Simulation summary

According to LDA, a (010)-oriented monoclinic Ti₂SiGe surface (P2₁/m) (d_slab = 9.1 Å) has a density of states within about 0.2 eV of the Fermi energy of 0.548 states/eV per atom.
According to PBE+D3(BJ), orthorhombic SbSeI (Pnma) has a cell volume per atom of 30.7 A^3/atom. Experimentally, it has a volume of 31.15 Å³/atom (diffraction).
According to PBE, a neutral Mo vacancy in YNbMo4 (F-43m) (24-atom cell) has a density of states within about 0.4 eV of the Fermi energy of 0.873 states/eV per atom.
According to optB86b-vdW, a (111)-oriented fluorite-type CoSi₂ surface (d_slab = 15.5 Å) has a work function of 5.24 eV. Experimentally, CoSi2 (Fm-3m) has a work function of 4.62 eV (polycrystal).
At the PBEsol level, the (100) surface of ZrNiSi2 (Pmn21) (3.8 Å film) shows a surface energy of 1.71 J m-2.
At the PBE level, a (100)-oriented tetragonal Zr₄CAs₄ surface (I4/mmm) (d_slab = 7.0 Å) (remark: doubtful: it includes the strain energy of another functional's geometry) shows a surface energy of 0.62 J m-2.
According to PBE, a (010)-oriented Rh2O3(II)-type In₂O₃ surface (d_slab = 11.2 Å) has an IP of 6.37 eV. Experimentally, In2O3 (Ia-3) has an ionisation energy of 8.15 eV.
At the HSE06 level, spinel ZnCr₂Se₄ shows a largest atomic spin magnetic moment of 3.219 μB. Experimentally, ZnCr2Se4 (Fd-3m) has an ordered moment of 3 μB (for Cr, 4.2 K).
According to LDA, a (100)-oriented rutile TiO₂ surface (P4₂/mnm) (d_slab = 7.0 Å) has a conduction band minimum below the vacuum level of 6.13 eV. Measurements on TiO2 (rutile, P42/mnm) find an electron affinity of 4 eV (single crystal, vacuum-reduced n-type, derived using Au work function 4.9 eV, Au Schottky barrier height).
At the LDA level, an atomically thin sheet of orthorhombic WMoO₆ (Pmc2₁) (2-layer slab) (remark: doubtful) shows a conduction band minimum below the vacuum level of 8.47 eV.
According to AM05, a neutral H interstitial defect (Hᵢ) in trigonal Se (P3₁21) (27-atom supercell) has a theoretical electronic gap between occupied and empty levels of 0.000 eV.
At the PBEsol level, a (010)-oriented orthorhombic RuTeSe surface (Pmn2₁) (d_slab = 18.5 Å) shows an IP of 4.63 eV.
According to PBEsol, a neutral H interstitial defect (Hᵢ) in trigonal Ti₃CN₂ (P3̄m1) (48-atom supercell) has a density of states within about 0.4 eV of the Fermi energy of 0.344 states/eV per atom.
According to PET-OMat-S (machine-learned potential), orthorhombic Ca₂MgCdN₂I₂ (Cmm2) has an enthalpy of formation of -0.72 eV atom⁻¹.
According to r2SCAN, a (101̄0)-oriented wurtzite SiC surface (13.3-Å-thick slab passivated with hydrogen) has a surface formation energy with respect to the bulk and H₂ molecules of 0.014 J m-2.
At the PBEsol level, a (010)-oriented monoclinic Cd₃ZnS₂Se₂ surface (Cm) (d_slab = 4.1 Å) shows an IP of 6.05 eV.